DFT results

| formula | space group | system | expt. | functional | remark | result |
|---|---|---|---|---|---|---|
| Sr3FeN3 | P63/m | - | - | DFT-LDA | - | density of states within about 0.4 eV of the Fermi level 0.350 states/eV per atom; largest spin moment on one atom 1.517 μB |
| Sn4C3Ge | P3m1, No. 156 | uniaxially strained by +1.5% along [0001] | - | rev-vdW-DF2 | - | volume 19.1 Å³/atom |
| zinc blende ZnS | - | uniaxially strained by +1.6% along [001] | unstrained ZnS (zincblende, F-43m): hole mass = 0.59 m_e (300 K) | DFT (PBEsol) | - | hole mass (harmonic mean over directions) 0.354 m_e; energy relative to the unstrained cell 0.788 meV/atom; uniaxial stress, positive in tension 0.961 GPa |
| LaYLu2O6 | P4/mmm | - | - | r2SCAN meta-GGA | - | hole mass (harmonic mean over directions) 0.907 m_e |
| α-nickel(II) sulfide | - | - | - | DFT (PBEsol) | - | lowest optical phonon at the zone centre (negative if imaginary) 94.42 cm⁻¹ |
| γ-copper(I) bromide | F-43m, No. 216 | - | band gap = 3.08 eV | HSE06 hybrid DFT | - | theoretical smallest direct gap 2.178 eV |
| TaZrC2 | R-3m | on the lattice of HfZrC2 | - | DFT (PBEsol) | - | mean distance to the nearest neighbour 2.300 Å; mean distance from the Ta site to its 6 nearest neighbours 2.279 Å |
| cubic potassium borohydride | F-43m, No. 216 | - | refractive index = 1.494 (cubic, at 589 nm) | DFT (PBE) | - | lowest optical phonon at the zone centre (negative if imaginary) 162.3 cm⁻¹; mean electronic relative permittivity 2.296; long-wavelength refractive index (mean over directions) 1.515; birefringence (extraordinary less ordinary index) 0.000 |
| ordered Ge0.5Si2.5N4 | Pm, No. 6 | - | - | PET-OMat-S+D3(BJ) (machine-learned potential) | - | volume 10.8 Å³/atom |
| YTaO4 (yttrium tantalate) | P-4m2, No. 115 | - | - | DFT-LDA | doubtful | electron effective mass 0.67 m_e |
| GeSi2O6 | C222 | - | - | SevenNet-0 (machine-learned potential) | - | volume 14.9 Å³/atom |
| high quartz (silica) | - | biaxially strained by -2.4% in the (11-20) plane | - | DFT (PBEsol) | doubtful | hole mass (harmonic mean over directions) 2.512 m_e |
| 21R-silicon carbide | R3m, No. 160 | biaxially strained by +1% in the (0001) plane | unstrained SiC (P3m1): volume = 10.35 Å³/atom (diffraction) | PET-MAD-S 1.6 (machine-learned potential) | - | volume 10.5 Å³/atom |
| AgBiO2 | C2/m, No. 12 | - | - | DFT (PBEsol) | - | volume 18.0 Å³/atom |
| CuAgIn5Sn | P4mm, No. 99 | under 1 GPa pressure | - | r2SCAN meta-GGA | - | volume 22.3 Å³/atom |
| AlB2-type zirconium diboride | P6/mmm, No. 191 | - | - | TPSS | - | density of states within about 0.2 eV of the Fermi level 0.098 states/eV per atom |
| cassiterite (tin dioxide) | - | biaxially strained by +1% in the (001) plane | - | DFT-LDA | - | lowest optical phonon at the zone centre (negative if imaginary) 72.90 cm⁻¹ |
| Ge7C | Amm2, No. 38 | - | - | SevenNet-l3i5 (machine-learned potential) | - | shear modulus (Hill average) 19.23 GPa; Young's modulus (Hill average) 52.41 GPa |
| B1 mercury sulfide | - | at the lattice parameters of CdS | - | PBEsol+SOC | - | density of states within about 0.2 eV of the Fermi level 0.438 states/eV per atom; mean Fermi velocity 5.994 10⁵ m/s |
| SnSb2Te4 | - | nanosheet | - | RPBE | - | electron affinity 4.03 eV |
| ordered Mg0.5Zn0.5O | P3m1, No. 156 | - | - | r2SCAN meta-GGA | - | volume 11.8 Å³/atom |
| Sr3ZrTi2O9 | P-3m1, No. 164 | biaxially strained by +0.75% in the (11-20) plane | - | rigid-ion Morse (force field) | - | energy relative to the unstrained cell 1.461 meV/atom; mean in-plane stress, positive in tension 2.400 GPa |
| AlCl3 (aluminum chloride) | C2/m, No. 12 | -2.25% biaxial strain in (001), no Poisson relaxation | - | mBJ | - | theoretical smallest direct gap 6.459 eV |
| FeCo3PtNi3 | Pmm2, No. 25 | - | - | MACE-MPA-0 (machine-learned potential) | - | volume 11.8 Å³/atom |
| TiS2 (titanium disulfide) | - | nanosheet | - | SevenNet-0 (machine-learned potential) | - | lowest optical phonon at the zone centre (negative if imaginary) 128.1 cm⁻¹ |
| HfZrTi2O8 | P2 | +1% uniaxial strain along [010] | - | DFT (PBEsol) | - | hole mass (harmonic mean over directions) 1.558 m_e; energy relative to the unstrained cell 0.408 meV/atom; uniaxial stress, positive in tension 1.386 GPa |
| HfTi5N6 | P-1, No. 2 | - | - | DFT (PBE) | doubtful: it relaxed to a cell whose proportions differ from the given one's by over 8% | density of states within about 0.4 eV of the Fermi level 0.409 states/eV per atom; shear modulus (Hill average) 177.4 GPa; Young's modulus (Hill average) 435.4 GPa; Poisson's ratio (Hill average) 0.227; longitudinal speed of sound in a polycrystal 8.510 km/s; transverse speed of sound in a polycrystal 5.056 km/s |
| β-silicon nitride | - | biaxially strained by +0.75% in the (0001) plane | - | PET-MAD-S 1.6 (machine-learned potential) | - | energy relative to the unstrained cell 1.943 meV/atom; mean in-plane stress, positive in tension 3.977 GPa |
| Co3Pt2Ni3 | P4mm, No. 99 | - | - | MACE-MPA-0 (machine-learned potential) | - | volume 12.3 Å³/atom |
| BaHfO2S | P4/mmm, No. 123 | - | - | SevenNet-l3i5 (machine-learned potential) | - | volume 18.4 Å³/atom |
| Cs2PtC2 | P-3m1, No. 164 | - | - | GW (G0W0 from PBEsol) | - | theoretical band gap 1.74 eV |
| BiAlO3 | R3m, No. 160 | biaxially strained by -2.4% in the (0001) plane | - | DFT-LDA | - | energy relative to the unstrained cell 17.98 meV/atom; mean in-plane stress, positive in tension -11.85 GPa |